First-principles data

hexagonal Mn₄SeTe₃ (space group No. 187); DFT (PBE); lattice constant a: 4.011 Å; lattice constant c: 12.84 Å; density: 6.327 g/cm³; mean distance to the nearest neighbour: 2.802 Å
TaMo5N6 (space group P3m1); MACE-MPA-0 (machine-learned potential); elastic constant C44: 14.27 GPa; Poisson's ratio (Hill average): 0.427; longitudinal speed of sound in a polycrystal: 5.534 km/s; transverse speed of sound in a polycrystal: 1.976 km/s; elastic Debye temperature: 290.9 K
MgFeO3 (space group R-3), +2% biaxial strain in the (0001) plane; DFT (PBEsol); spin polarisation near the Fermi level: -100 %; largest spin moment on one atom: 1.719 μB
triclinic Zn₄SnGeSi₂N₈ (space group No. 1); DFT (PBE); longest distance from Sn to its first shell of neighbours: 2.076 Å
ZrMoS4 (space group P-6m2), on the lattice of ZrMoSe4; r²SCAN+rVV10; mean distance to the nearest neighbour: 2.533 Å; mean distance from the S site to its 3 nearest neighbours: 2.533 Å
Mn3GaN (space group Pm-3m), +0.5% biaxial strain in the (001) plane; DFT-LDA; net magnetic moment: 0.58 μB/atom
triclinic InGaAl₂Sb₄ (space group No. 1), P1 atomic arrangement with 54% mixed pairs; DFT (PBEsol); formation energy: -0.09 eV/atom
rhombohedral PbSiC₂ (space group No. 160), under biaxial strain of -1% in the (0001) plane; DFT (PBE); lattice constant a: 3.384 Å; lattice constant c: 17.09 Å; density: 7.617 g/cm³; mean distance to the nearest neighbour: 1.975 Å; shortest distance from Si to its first shell of neighbours: 1.841 Å; longest distance from Si to its first shell of neighbours: 2.029 Å
orthorhombic Ti₃W₃Ir₂ (space group No. 25), under biaxial strain of +1.2% in the (001) plane; MACE-MPA-0 (machine-learned potential); energy relative to the unstrained cell: 5.828 meV/atom; mean in-plane stress, positive in tension: 4.903 GPa
tetragonal TaRuCoAl (space group No. 99); DFT (PBEsol); lattice constant a: 3.069 Å; lattice constant c: 5.791 Å; density: 11.20 g/cm³; mean distance to the nearest neighbour: 2.588 Å
rhombohedral Ti₄HfCN₄ (space group No. 160), -1% uniaxial strain parallel to [112̄0]; PET-MAD-S 1.6 (machine-learned potential); volume: 10.1 Å³/atom
trigonal AuCu₅I₆ (space group No. 156); DFT (PBE); mean electron effective mass: 0.18 m_e
D022 MoAl₃; DFT (PBEsol); density of states within about 0.2 eV of the Fermi level: 0.761 states/eV per atom; mean Fermi velocity: 3.113 10⁵ m/s
orthorhombic TaWZr₂Si₄ (space group No. 47), pressure: 2.5 GPa; DFT (PBEsol); volume: 15.8 Å³/atom
CdAl2S4 (space group Fd-3m), on the lattice of ZnAl2S4; DFT (PBEsol); mean electron effective mass: 0.44 m_e
tetragonal LiAuSb (space group No. 129); r2SCAN meta-GGA; density of states within about 0.4 eV of the Fermi level: 0.455 states/eV per atom; energy relative to the F-43m order: 121.4 meV/atom
BiMnO3 (space group P4mm); rev-vdW-DF2 (remark: doubtful); density of states within about 0.2 eV of the Fermi level: 0.208 states/eV per atom
orthorhombic TiCuAl₄ (space group No. 38); DFT (PBE); density of states within about 0.2 eV of the Fermi level: 0.335 states/eV per atom
trigonal YLuAl₂O₆ (space group No. 164); DFT (PBE); mean electron effective mass: 0.38 m_e
tetragonal copper(I) chloride (space group No. 129); DFT-LDA; lowest optical phonon at the zone centre (negative if imaginary): 81.60 cm⁻¹
cubic cobalt (space group No. 227); DFT (PBEsol) (remark: doubtful); net magnetic moment: 1.71 μB/atom; vs measured: Co (P63/mmc): saturation moment per atom 1.7 μB (0 K)
trigonal MgZnO₂ (space group No. 156); vdW-DF-cx; theoretical band gap: 1.85 eV; vs measured: MgZnO2 (alloy, P63mc): band gap 4.5 eV (film)
orthorhombic CoAl₂ (space group No. 70); DFT (PBEsol); formation energy: -0.44 eV/atom
monoclinic In₂GaAl₂P₅ (space group No. 8), under biaxial strain of +1.5% in the (100) plane; DFT (PBEsol); mean electron effective mass: 0.42 m_e
orthorhombic In₂TeS (space group No. 69), (100) in-plane biaxial strain of +2%, no out-of-plane cell relaxation; r2SCAN meta-GGA; energy relative to the unstrained cell: 3.466 meV/atom; mean in-plane stress, positive in tension: 0.915 GPa
trigonal AlBN₂ (space group No. 156), under biaxial strain of -3.6% in the (0001) plane; MACE-MPA-0 (machine-learned potential); energy relative to the unstrained cell: 37.58 meV/atom; mean in-plane stress, positive in tension: -21.47 GPa
rhombohedral Al₂PAs (space group No. 160), (0001) in-plane biaxial strain of +2.4%, no out-of-plane cell relaxation; HSE06@PBE; theoretical band gap: 2.17 eV
rhombohedral Al₂SbBi (space group No. 160); PBEsol+D3 (remark: without LO-TO splitting); highest zone-center phonon frequency: 323 cm-1
Nb4AsP3 (space group Fdd2); DFT (PBEsol); volume: 15.9 Å³/atom
Ti2SSe3 (space group P3m1); rev-vdW-DF2 (remark: doubtful); density of states within about 0.2 eV of the Fermi level: 0.254 states/eV per atom
orthorhombic CaCl2 (space group Pnnm); DFT (PBE); longest distance from Cl to its first shell of neighbours: 2.773 Å
cubic ZrSn₃C₄ (space group No. 215), +0.5% uniaxial strain parallel to [001]; DFT (PBEsol); lowest optical phonon at the zone centre (negative if imaginary): 125.2 cm⁻¹; mean electronic relative permittivity: 11.17